Zr3WGe3Si5 (P2) / GGA-PBE / lattice constant a 5.059 Å / lattice constant b 8.688 Å / lattice constant c 5.139 Å / density 6.886 g/cm³ / mean distance to the nearest neighbour 2.649 Å / β of the conventional cell 119.4 °
TaMoPt2Se8 (P-6m2), +1.6% uniaxial strain along [1-100] / SCAN / density of states within about 0.4 eV of the Fermi level 0.509 states/eV per atom
LuHf2NbO8 (Cmm2) / MACE-MPA-0 (machine-learned potential) (remark: without LO-TO splitting) / highest zone-center phonon 759 cm-1
NbAlN2 (P-3m1), +1.2% equibiaxial strain in (0001) / GGA-PBEsol (remark: doubtful) / mean Fermi velocity 4.367 10⁵ m/s
GeBiSbTe4, atomically thin sheet / HSE06@PBE / calculated band gap 0.76 eV
ordered Hf0.5Ti0.5O2 (P-4m2), at 20 gigapascals / SevenNet-0 (machine-learned potential) / volume 9.5 Å³/atom
Ta2CoAl (Pmmm) / GGA-PBE (remark: doubtful) / mean Fermi velocity 3.081 10⁵ m/s
MnIrAl2 (P4/mmm), cell parameters taken from MnNiAl2 / r²SCAN / density of states within about 0.2 eV of the Fermi level 0.467 states/eV per atom / mean Fermi velocity 4.086 10⁵ m/s / spin polarisation near the Fermi level -75.20 % / largest spin moment on one atom 1.915 μB
β-La / r²SCAN+rVV10 / volume 35.8 Å³/atom [observed: volume 37.03 Å³/atom (diffraction)]
ReTiS2Se2 (P3m1) / rev-vdW-DF2 / formation energy -0.72 eV/atom
CoNi3Ge2Si2 (Pmm2) / PET-OMat-S (machine-learned potential) (remark: doubtful) / formation energy -0.30 eV/atom
ordered W0.875Mo0.125 (C2/m), -1.2% equibiaxial strain in (001) / GGA-PBEsol / volume 15.4 Å³/atom
VMn5Co4 (P4/mmm) / PET-OMat-S (machine-learned potential) / bulk modulus 171 GPa
L12 TaCo3, at 3 gigapascals / GGA-PBE / density of states within about 0.2 eV of the Fermi level 0.972 states/eV per atom / mean Fermi velocity 2.491 10⁵ m/s
MoSeTe (P-6m2), +3.6% equibiaxial strain in (0001) / HSE06@PBE (remark: doubtful: the step to a band edge, which was taken from another method's bands, may not hold here) / calculated band gap 0.56 eV
CaZnO2 (C2/m) / GGA-PBEsol (remark: doubtful) / mean distance to the nearest neighbour 2.082 Å